First-principles data

* orthorhombic perovskite BaTiO$_{3}$, +4.5% uniaxial deformation along [100], cell otherwise fixed: GLLB-SC calculated minimum direct band gap 4.625 eV; vs experimental value: unstrained BaTiO3 (tetragonal, P4mm): smallest direct gap = 3.13 eV (single crystal, 298 K, from k^2 extrapolation, optical absorption edge)
* Li$_{2}$FeNi$_{3}$O$_{8}$ [R$\bar{3}$m, rhombohedral]: DFT-LDA enthalpy of formation -1.57 eV atom⁻¹
* Sn$_{5}$Cd$_{3}$O$_{8}$ [Cm, monoclinic]: DFT-LDA (remark: doubtful: it includes the strain energy of another functional's geometry) enthalpy of formation -1.28 eV atom⁻¹
* Ba$_{2}$ScGaO$_{4}$F$_{2}$ [I4/mmm, tetragonal], (110)-plane biaxial strain: +0.5%: DFT-LDA (remark: doubtful) directionally averaged hole effective mass (harmonic mean) 1.095 m_e
* Ni$_{2}$SeO$_{4}$ [P4$_{1}$22, tetragonal]: PBE+U magnetization M 0.00 μ_B/atom
* wurtzite InN, uniaxial [0001] strain of -0.5%: AM05 lowest zone-centre optic mode frequency (negative when imaginary) 85.12 1/cm
* In2ClBr [P4/mmm]: MACE-MPA-0 (machine-learned potential) volume per atom 31.0 Å³/atom
* hcp Pt [P63/mmc]: DFT (PBEsol) near-Fermi-level density of states (DOS, window half-width ≈ 0.2 eV) 1.956 states/eV per atom, mean Fermi velocity ⟨v$_{F}$⟩ 3.640 10⁵ m/s
* Zn$_{7}$SSe$_{6}$ [Imm2, orthorhombic]: PBEsol+D3 calculated minimum direct band gap 1.528 eV
* PbFeO$_{2}$ [P4/mmm, tetragonal]: DFT (r2SCAN) magnetization M 0.91 μ_B/atom
* Mn$_{3}$Co$_{3}$S$_{8}$ [R$\bar{3}$m, rhombohedral], (0001) biaxial strain, ε$_{∥}$ = +2.4%, ε$_{⊥}$ = 0: DFT (PBE) near-Fermi-level density of states (DOS, window half-width ≈ 0.4 eV) 0.583 states/eV per atom, DOS spin polarization near E$_{F}$ 29.35 %, largest local magnetic moment (spin contribution) 3.110 μB, ⟨σ$_{∥}$⟩ (tension positive) 3.638 GPa
* Sn$_{2}$HfTiO$_{6}$ [I4mm, tetragonal], keeping the Ge$_{2}$HfTiO$_{6}$ lattice: DFT (r2SCAN) lowest zone-centre optic mode frequency (negative when imaginary) -85.18 1/cm
* MnPd [P$\bar{6}$m2, hexagonal]: TPSS (remark: not the ground state; doubtful: it includes the strain energy of another functional's geometry) energy per atom referenced to the CsCl-type structure 196.3 meV atom⁻¹
* SnSi$_{2}$ [C2/m, monoclinic], keeping the GeSi$_{2}$ lattice: vdW-DF calculated E$_{g}$ 0.00 eV
* GaAlSb$_{2}$ [R3m, rhombohedral]: DFT (PBEsol) volume per atom 29.0 Å³/atom
* HfTiSi$_{2}$ [Cmmm, orthorhombic]: MACE-MPA-0 (machine-learned potential) enthalpy of formation -0.48 eV atom⁻¹
* SrCo2ZrO6 [P4/mmm], at 12 GPa: DFT (PBEsol) lattice constant a 3.591 Å, c 7.397 Å, mass per unit volume 6.837 g/cm³, average distance from each atom to its closest neighbor 1.955 Å, minimum first-shell distance around O 1.826 Å, longest O–neighbour distance in the first coordination sphere 1.857 Å
* KNaMnF$_{4}$ [I4mm, tetragonal]: DFT (PBEsol) (remark: doubtful) directionally averaged hole effective mass (harmonic mean) 6.140 m_e, largest local magnetic moment (spin contribution) 4.021 μB
* Sr$_{6}$Ru$_{2}$ZnO$_{12}$ [C2/m, monoclinic], at a pressure of 3 GPa: DFT (PBE) longest Ru–neighbour distance in the first coordination sphere 2.054 Å, volume change -2.426 %
* clinopyroxene NaTiSi$_{2}$O$_{6}$, uniaxial [100] strain of +1.5%: DFT (PBEsol) magnetization M 0.10 μ_B/atom
* TiVSi$_{2}$ [Pmmm, orthorhombic]: DFT (r2SCAN) enthalpy of formation -0.42 eV atom⁻¹
* Bi$_{2}$Sb$_{2}$Se$_{3}$STe$_{2}$ [Pm, monoclinic]: PET-OMAD-S+D3(BJ) (machine-learned potential) volume per atom 26.8 Å³/atom
* ZnBi$_{2}$O$_{6}$ [Pmn2$_{1}$, orthorhombic], uniaxial [010] strain of -1.2%: DFT (PBE) lattice constant a 7.991 Å, lattice parameter b 5.778 Å, c 5.444 Å, mass per unit volume 7.655 g/cm³, average distance from each atom to its closest neighbor 2.109 Å, minimum first-shell distance around Bi 2.108 Å
* MoGe [P2$_{1}$3, cubic], (001)-plane biaxial strain: -1%: DFT (PBEsol) volume per atom 14.9 Å³/atom
* WMoSe$_{2}$Te$_{2}$ [P3m1, trigonal], at a pressure of 4.5 GPa: PBE+D3(BJ) volume change -6.561 %
* antifluorite K2O [Fm-3m]: PBE0@PBE calculated E$_{g}$ 4.08 eV
* Cd2SO4 [P2/c]: SevenNet-l3i5 (machine-learned potential) (remark: doubtful: it relaxed to a cell whose proportions differ from the given one's by over 8%; without LO-TO splitting) highest-frequency Γ mode without LO–TO splitting 1030 1/cm
* NaC [I4$_{1}$/acd, tetragonal]: DFT-LDA volume per atom 16.6 Å³/atom; vs experimental value: volume = 18.01 Å³/atom (diffraction)
* Sn$_{3}$Se$_{5}$S, ultrathin sheet, +1% equibiaxial in-plane strain: DFT-LDA effective mass of electrons 0.32 m_e
* SiGe [P3m1, trigonal]: rVV10 lowest zone-centre optic mode frequency (negative when imaginary) 64.24 1/cm
* hexagonal close-packed La: DFT-LDA lowest zone-centre optic mode frequency (negative when imaginary) 21.14 1/cm
* ScBi$_{2}$FeO$_{6}$ [R3, rhombohedral], (0001) biaxial strain, ε$_{∥}$ = +2.25%, ε$_{⊥}$ = 0: DFT (PBEsol) (remark: not the ground state) average distance from each atom to its closest neighbor 2.063 Å, minimum first-shell distance around O 1.966 Å, longest O–neighbour distance in the first coordination sphere 2.598 Å